Computed values

formula	symmetry	system	theory	average volume per atom [Å3/atom]	expt.
ZnSiN2 (zinc silicon nitride)	R3m	-	PBEsol+D3	10.3	-
Hf2Ti3N5	C2/m	-	PET-MAD-S 1.6 (machine-learned potential)	10.5	-
barium aluminum zirconium oxide BaAl2ZrO6	R32	-	SevenNet-0+D3(BJ) (machine-learned potential)	10.9	-
CsPbI2Br	P4/mmm	under an applied pressure of 2 GPa	PBEsol	42.2	CsPbI2Br (P21/m) at ambient pressure: volume 48.16 Å³/atom (295 K, diffraction)
ScBN2	P-3m1	-	LDA	9.4	-
zinc-blende indium(III) phosphide	-	-	PET-OMAD-S+D3(BJ) (machine-learned potential)	24.7	volume 25.03 Å³/atom (diffraction)
yttrium ruthenium tin silicide YRu3SnSi	P-6m2	-	PET-OMat-S (machine-learned potential)	18.1	-
hafnium zirconium selenide HfZrSe4	R-3m	biaxially strained by -1.5% in the (0001) plane	PBEsol	20.7	-
magnesium zinc oxide MgZnO2	P3m1	ε_[0001] = +1.6%, uniaxial	rigid-ion Morse (force field)	11.9	-
Sn5S3Se2	R-3m	-	PBEsol	24.7	-
ruthenium cobalt nickel silicide Ru2CoNiSi8	Cm	ε_[001] = -2%, uniaxial	PET-OMat-S (machine-learned potential)	13.8	-
GeSi3O8	P321	-	rigid-ion Morse (force field)	17.6	-
palladium silicide Pd5Si6	C2/c	under an applied pressure of 6 GPa	MACE-MPA-0 (machine-learned potential)	14.2	-
NaAgSe	Pmmm	at 15 GPa	PET-MAD-S 1.6 (machine-learned potential)	21.5	-
barium lead titanium oxide BaPbTi2O6	Amm2	-	r2SCAN	12.8	-
platinum nickel silicide PtNiSi2	Pmn21	ε_[100] = +2.4%, uniaxial	PET-OMat-S (machine-learned potential)	13.9	-
CdHg2Te3	C222	-	LDA	33.5	-
Mo4SeTe7	P3m1	-	LDA	24.1	-
CsCdBr3 (caesium cadmium bromide)	P63/mmc	ε_[0001] = +1%, uniaxial	PBE+D3(BJ)	34.8	unstrained CsCdBr3 (P63mc): volume 34.87 Å³/atom (293 K, diffraction)
In3SbP2	I-4m2	biaxially strained by -0.5% in the (110) plane	WC	28.6	-
Cu2In2Se3S	C2	ε_[010] = -0.8%, uniaxial	PBE	24.3	-
Pd3Ni3GeSi2	P-6	-	SevenNet-l3i5 (machine-learned potential)	13.1	-
YGe2TaO6	Fm-3m	-	PBE	14.4	-
NbSSe	P-6m2	-	GFN1-xTB (tight binding)	16.3	-
tantalum niobium carbide TaNbC2	P-6m2	-	PET-OMat-S (machine-learned potential)	11.7	-
intermetallic Ni4AuCuSn2	R-3m	biaxially strained by +4.5% in the (0001) plane	PBE	15.3	-
PbSiC2	P-6m2	-	r2SCAN+rVV10	18.2	-
RbTi2PCl6	P4/mmm	-	PET-OMat-S (machine-learned potential)	25.0	-
Cr6RuIrN2	P4/mmm	-	MACE-MPA-0 (machine-learned potential)	10.8	-
B20 nickel monosilicide	-	-	MACE-MPA-0 (machine-learned potential)	11.2	NiSi (Pnma): volume 12.15 Å³/atom (diffraction)
Si2GeSn	P3m1	-1.5% uniaxial strain along [1-100]	PBEsol	23.7	-
intermetallic Au9InSn2	P2	-	PBEsol	18.3	-